First-principles data

Heusler LuCu2In (space group Fm-3m, cubic) was studied in GGA-PBEsol, where its lowest optical phonon frequency at Γ (imaginary shown as negative) equals 117.4 cm-1.
Within GGA-PBE, B1 InN is found to have a bulk modulus B0 of 162 GPa. In experiments on InN (Fm-3m), the bulk modulus is 170 GPa.
Within GGA-PBEsol, SnSi3 (space group P3, trigonal) (remark: doubtful: the gap is so narrow that the bands may be inverted) is found to have an orientationally averaged effective hole mass (harmonic average) of 0.186 m₀.
CaTa2O6 (space group P4_2/mnm, tetragonal) (under biaxial strain of +0.8% in the (100) plane) was studied in PBE0@PBE, where its computed direct gap Eg,dir equals 5.052 eV.
Within GLLB-SC, Li2CuTeS3I (space group Cm, monoclinic) (under biaxial strain of -1% in the (010) plane) is found to have an electron effective mass m* of 0.39 m₀.
Within GGA-PBE, PbSn4Se5 (space group I4/mmm, tetragonal) ((001) biaxial strain, ε∥ = +2.4%, ε⊥ = 0) is found to have a mean biaxial stress (tension positive) of 2.666 GPa.
Within PET-OMAD-S+D3(BJ) (machine-learned potential), BiNbC2 (space group P6_3mc, hexagonal) (remark: doubtful: it relaxed to a cell whose proportions differ from the given one's by over 8%) is found to have a ΔEf of 0.9 eV/atom.
Within revPBE, orthorhombic ZnGeN2 (space group Pna2_1, orthorhombic) is found to have a volume per atom of 12 Å³/atom. When it is measured, the volume is 11.40 Å³/atom (diffraction).
Within PBE+D3(BJ), Al2SbBi (space group P4mm, tetragonal) is found to have a DOS near EF (about ±0.2 eV) of 0.194 states/eV per atom and an average Fermi velocity of 4.680 10⁵ m/s.
Within SevenNet-0 (machine-learned potential), InAlO3 (space group R32) is found to have a volume per atom of 11 Å³/atom.
Within optB88-vdW, TaMo (space group Cmmm, orthorhombic) (under biaxial strain of +1.6% in the (001) plane) is found to have a DOS near EF (about ±0.2 eV) of 0.706 states/eV per atom, an average Fermi velocity of 6.732 10⁵ m/s, a total energy per atom referenced to zero strain of 7.547 meV atom⁻¹ and a mean biaxial stress (tension positive) of 4.394 GPa.
Within HSE06 hybrid DFT, Ru2GeSi (space group P2_1, monoclinic) (ε_[010] = +0.75%, uniaxial) (remark: doubtful: the step to a band edge, which was taken from another method's bands, may not hold here) is found to have a computed direct gap Eg,dir of 0.707 eV. Experimentally, unstrained RuSi0.5Ge0.5 (alloy, P213) has a band gap of 0.2 eV (electrical transport).
Within GGA-PBEsol, Ag3Au3Pb2 (space group R3m, rhombohedral) (in the Ag3Au3Sn2 lattice) is found to have a ⟨dNN⟩ of 2.868 angstrom and an average nearest-neighbor distance at the 8-coordinate Pb site of 2.886 angstrom.
Within GGA-PBEsol, Li3Cu4NbO8 (space group C2/m, monoclinic) (ε_[001] = +1.2%, uniaxial) is found to have a magnetic moment of 0.1 μ_B/atom.
Within revPBE, 4H-SiC (space group P6_3mc, hexagonal) (initial symmetry P63mc) is found to have a computed VBM–CBM gap of 2.5 eV. In experiments on it, the band gap is 3.26 eV (4H, indirect).
Zr3C2N (space group P-31m, trigonal) was studied in PET-OMat-S (machine-learned potential), where its bulk modulus B0 equals 221 GPa.
Within PET-MAD-S 1.6 (machine-learned potential), rhombohedral Bi (space group R-3m, rhombohedral) (under +3% shear between [1-100] and [0001]) (remark: doubtful: it relaxed to a cell whose proportions differ from the given one's by over 8%) is found to have a total energy per atom referenced to zero strain of 0.916 meV atom⁻¹ and a shear stress σs of 0.267 GPa.
Within GGA-PBEsol, a 2D form of SnSSe is found to have an in-plane ⟨Y2D⟩ of 65.47 N/m.
Within GGA-PBE, MnHg2S3 (space group I-4m2, tetragonal) is found to have a largest local magnetic moment (spin contribution) of 4.279 μ_B.
LaMnSi2O7 (space group Cmme, orthorhombic) was studied in PBE+U, where its a equals 8.101 angstrom, its lattice parameter b equals 14.09 angstrom and its cell length c equals 4.571 angstrom.
YGaAl2O6 (space group R3, rhombohedral) was studied in GGA-PBEsol, where its electron effective mass m* equals 0.38 m₀.
Within PET-OMAD-S (machine-learned potential), WTiO4 (space group Pmn2_1, orthorhombic) (under biaxial strain of +1% in the (001) plane) is found to have a volume per atom of 11 Å³/atom.
CaEu2Al3Ge3 (space group P63/mmc) was studied in PBE+U, where its a equals 4.290 angstrom and its cell length c equals 27.23 angstrom.
Within GGA-PBE, CaMnTe2 (space group C2/m, monoclinic) is found to have an a of 7.511 angstrom, a lattice parameter b of 4.304 angstrom, a cell length c of 7.496 angstrom, a theoretical density of 5.097 g/cm^3, a ⟨dNN⟩ of 2.994 angstrom and an angle between the a and c axes of the conventional cell of 109.7 degrees.
FePd (space group P63/mmc) was studied in GGA-PBE, where its DOS near EF (about ±0.2 eV) equals 0.838 states/eV per atom, its average Fermi velocity equals 3.535 10⁵ m/s, its spin polarization around the Fermi energy equals -66.20 %, its largest local magnetic moment (spin contribution) equals 2.930 μ_B, its Drude ħω_p (rms average over x, y and z) equals 5.807 eV and its bare in-plane plasma frequency ωp,ab equals 6.178 eV. In the lab, FePd (CuAuI type, P4/mmm) shows an ordered moment of 2.85 μB (for Fe).
InGa3As4 (space group Cm, monoclinic) (under biaxial strain of +0.8% in the (100) plane) was studied in rSCAN, where its volume per atom equals 25 Å³/atom.
SiGe5Sb8 (space group Pm, monoclinic) was studied in r2SCAN meta-GGA, where its theoretical density equals 4.814 g/cm^3, its ⟨dNN⟩ equals 2.679 angstrom, its a equals 11.04 angstrom, its lattice parameter b equals 4.406 angstrom, its cell length c equals 11.13 angstrom and its angle between the a and c axes of the conventional cell equals 119.6 degrees.
Sn2SiS4 (space group P2_1/c, monoclinic) was studied in rev-vdW-DF2 (remark: doubtful), where its electron effective mass m* equals 0.82 m₀.
TiMo6Al (space group Pm-3) (-3% uniaxial strain along [111]) was studied in RPBE, where its volume per atom equals 16 Å³/atom.
Within r²SCAN+SOC, alpha-GaN is found to have a computed VBM–CBM gap of 2.1 eV. Experimentally, it has a band gap of 3.5 eV (hexagonal, 0 K).
Mn6Ti2C5 (space group R-3m, rhombohedral) was studied in GGA-PBE, where its magnetic moment equals 0.0 μ_B/atom.
Within GGA-PBE, Cd4SeTe3 (space group P3m1) (+2% biaxial strain in the (0001) plane) is found to have a mean biaxial stress (tension positive) of 1.256 GPa.